In experiments on unstrained NbB2 (AlB2-type hexagonal, P6/mmm), a = 3.111, c = 3.267 Å (ceramic, X-ray diffraction). In experiments on unstrained NbB2 (hexagonal, P6/mmm), the density is 6.97 g/cm³. At the GGA-PBEsol level, hexagonal NbB<sub>2</sub> ([0001] axis strained uniaxially by +1%) shows a lattice parameter a of 3.087 Å, a c-axis length of 3.324 Å, a crystallographic density D<sub>x</sub> of 6.933 g/cm³, a mean distance to the closest neighbouring atom of 2.000 Å, a minimum first-shell coordination distance d<sub>min</sub> of Nb of 2.437 Å and a distance from Nb to its farthest first-shell neighbor of 2.437 Å.
According to vdW-DF-C09, CuScZr<sub>2</sub> (space group Pmm2) (under 6 GPa pressure) has a mean atomic volume of 18.1 Å^3/atom.
According to PET-OMat-S (machine-learned potential), Mo<sub>2</sub>Ir (space group Fm-3m) has a mean atomic volume of 18.2 Å^3/atom.
At the PET-OMat-S (machine-learned potential) level, CoPtGeSi (space group Pm) (-1.5% biaxial strain in the (001) plane) shows a strain-induced change in total energy of 5.665 meV/atom and an average in-plane normal stress (+ tensile, − compressive) of -4.254 GPa.